Simulation summary

At the PET-MAD-S 1.6+D3(BJ) (machine-learned potential) level, tetradymite-type Bi₂Se₂Te (P = 3 GPa) shows a direction-averaged lattice contribution to the thermal conductivity at 300 K of 3.028 W/(m·K), a κ_lat ⊥ c at 300 K of 3.351 W/(m·K), a κph ∥ c at 300 K of 2.383 W/(m·K) and a mean phonon thermal conductivity κph at 300 K, excluding phonon-isotope scattering of 3.061 W/(m·K). Experiment gives Bi2Se2Te (R-3m) a thermal conductivity of 1.45 W/(m K) (n-type, conductivity 8.3e4 S/m), a thermal conductivity of 1.45 W/(m K) (n-type) and a thermal conductivity of 1.45 W/(m K) (total, n-type).

At the PBEsol level, CsAlSi (P-6m2) (remark: doubtful: two programs disagree under PBEsol) shows a direction-averaged lattice contribution to the thermal conductivity at 300 K of 7.707 W/(m·K), a κ_lat ⊥ c at 300 K of 10.36 W/(m·K), a κph ∥ c at 300 K of 2.403 W/(m·K) and a mean phonon thermal conductivity κph at 300 K, excluding phonon-isotope scattering of 7.757 W/(m·K).

According to PET-MAD-S 1.6 (machine-learned potential), rhombohedral zinc telluride (R3m) has a direction-averaged lattice contribution to the thermal conductivity at 300 K of 22.87 W/(m·K), a κ_lat ⊥ c at 300 K of 23.90 W/(m·K) and a mean phonon thermal conductivity κph at 300 K, excluding phonon-isotope scattering of 23.91 W/(m·K). Measurements on ZnTe (F-43m) find a thermal conductivity of 18 W/(m K) (300 K). Measurements on ZnTe (cubic, F-43m) find a thermal conductivity of 0.18 W/(cm K) (300 K).

At the PBEsol level, tetragonal Mg₂Li₂AsP (P4̄m2) (SL with (m, n) = (2, 2)) shows a direction-averaged lattice contribution to the thermal conductivity at 300 K of 6.299 W/(m·K), a κ_lat ⊥ c at 300 K of 6.903 W/(m·K), a κph ∥ c at 300 K of 5.090 W/(m·K) and a mean phonon thermal conductivity κph at 300 K, excluding phonon-isotope scattering of 6.399 W/(m·K).

At the r2SCAN level, GaAlN2 (R-3m) (at 6 GPa) (remark: doubtful) shows a direction-averaged lattice contribution to the thermal conductivity at 300 K of 25.98 W/(m·K), a κ_lat ⊥ c at 300 K of 25.92 W/(m·K), a κph ∥ c at 300 K of 26.09 W/(m·K) and a mean phonon thermal conductivity κph at 300 K, excluding phonon-isotope scattering of 26.24 W/(m·K).

At the PET-MAD-S 1.6 (machine-learned potential) level, tetragonal silicon(IV) sulfide shows a direction-averaged lattice contribution to the thermal conductivity at 300 K of 12.70 W/(m·K), a κ_lat ⊥ c at 300 K of 11.43 W/(m·K), a κph ∥ c at 300 K of 15.25 W/(m·K) and a mean phonon thermal conductivity κph at 300 K, excluding phonon-isotope scattering of 12.91 W/(m·K).

At the PET-OMat-S+D3(BJ) (machine-learned potential) level, fluorite-type strontium dichloride (-1.2% equibiaxial strain in (111)) shows a direction-averaged lattice contribution to the thermal conductivity at 300 K of 2.866 W/(m·K), a κ_lat ⊥ c at 300 K of 2.916 W/(m·K), a κph ∥ c at 300 K of 2.765 W/(m·K) and a mean phonon thermal conductivity κph at 300 K, excluding phonon-isotope scattering of 2.886 W/(m·K). Experiment gives unstrained SrCl2 (Fm-3m) a thermal conductivity of 2.11 W/(m K) (ceramic, 300 K, hot-pressed, impure, corrected for 3 vol% TiO2 opacifier), a thermal conductivity of 2.2074 W/(m K) (ceramic, 299.01 K, hot pressed with 3 vol% TiO2, corrected for TiO2 and radiation, radial heat flow) and a thermal conductivity of 2.3 W/(m K) (300 K).

According to PBEsol, YVO4 (I41/amd) has a direction-averaged lattice contribution to the thermal conductivity at 300 K of 8.579 W/(m·K), a κ_lat ⊥ c at 300 K of 7.551 W/(m·K), a κph ∥ c at 300 K of 10.63 W/(m·K) and a mean phonon thermal conductivity κph at 300 K, excluding phonon-isotope scattering of 8.587 W/(m·K). In experiments on it, the thermal conductivity is 12.1 W/(m K) (along c, 295 K, quasi-one-dimensional flash method), the thermal conductivity is 8.9 W/(m K) (in the basal plane, 295 K, quasi-one-dimensional flash method) and the thermal conductivity is 9.5 W/(m K) (single crystal, along c, undoped, approximate literature average).

At the PBEsol level, trigonal HgCd₂S₂Te (P3m1) (remark: doubtful: two programs disagree under PBEsol) shows a direction-averaged lattice contribution to the thermal conductivity at 300 K of 1.834 W/(m·K), a κ_lat ⊥ c at 300 K of 2.099 W/(m·K), a κph ∥ c at 300 K of 1.306 W/(m·K) and a mean phonon thermal conductivity κph at 300 K, excluding phonon-isotope scattering of 1.850 W/(m·K).

According to r2SCAN, indium monoantimonide-I has a direction-averaged lattice contribution to the thermal conductivity at 300 K of 16.09 W/(m·K) and a mean phonon thermal conductivity κph at 300 K, excluding phonon-isotope scattering of 16.20 W/(m·K). Experiment gives InSb (F-43m) a thermal conductivity of 18 W/(m K) (zincblende, 298 K).

At the PBEsol level, trigonal SbNO (P3₂) (remark: doubtful: two programs disagree under PBEsol) shows a direction-averaged lattice contribution to the thermal conductivity at 300 K of 1.684 W/(m·K), a κ_lat ⊥ c at 300 K of 1.363 W/(m·K), a κph ∥ c at 300 K of 2.326 W/(m·K) and a mean phonon thermal conductivity κph at 300 K, excluding phonon-isotope scattering of 1.686 W/(m·K).

According to PBEsol, niningerite (magnesium monosulfide) has a direction-averaged lattice contribution to the thermal conductivity at 300 K of 18.22 W/(m·K) and a mean phonon thermal conductivity κph at 300 K, excluding phonon-isotope scattering of 19.18 W/(m·K).